With r2SCAN+rVV10, we obtain for SnIn$_2$ZnP$_4$ in I$\bar{4}$2m a volume of 23.9 Å³ per atom.
Calculations on Mn$_4$Ni$_2$Zn$_3$O$_{12}$ in C2/c with r2SCAN+U yield a shear modulus of 70 GPa and a Young's modulus of 187 GPa.
Calculations on the (110) half-Heusler PtMnSb surface with r2SCAN yield a surface energy of 1.12 J/m².
Calculations on Mg8Pd2Pt in Immm with r2SCAN yield a formation energy of -0.49 eV per atom.
Calculations on the (11$\bar{1}$) AgNa$_5$O$_4$ surface in C2/m with r2SCAN yield an ionization energy of 3.23 eV.
Experimentally, GaInCu2Te4 (alloy, I-42d) has a band gap of 1.27 eV (film, optical absorption). Calculations on GaInCu$_2$Te$_4$ in I$\bar{4}$ with HSE06, with r2SCAN's spin-orbit correction yield a calculated band gap in the cell of 1.03 eV.
Calculations on the (13$\bar{4}$1) Ti$_6$GeN surface in R$\bar{3}$m with r2SCAN yield a work function of 3.58 eV.
With HSE06, we obtain for InAgSiSe$_4$ in I$\bar{4}$ a calculated band gap of 2.27 eV.
Calculations on BeMgSe$_2$ in I$\bar{4}$2d with r2SCAN+rVV10 yield a volume of 21.1 Å³ per atom.
Calculations on ZrLiKS$_3$ in Cmcm with HSE06 yield a formation energy of -1.65 eV per atom.
Measurements on Fe2O3 (R-3c) find a shear modulus of 92.8 GPa (hematite, isotropic mean value for mineral) and a Young's modulus of 200 GPa (hematite, approximate). With r2SCAN, we obtain for alpha-Fe2O3 in R-3c a shear modulus of 87 GPa and a Young's modulus of 230 GPa.
When MgTe (F-43m) is measured, the band gap is 3.6 eV. With HSE06, we obtain for MgTe in F-43m a calculated least direct gap of 3.33 eV and a calculated band gap with spin-orbit coupling of 3.04 eV.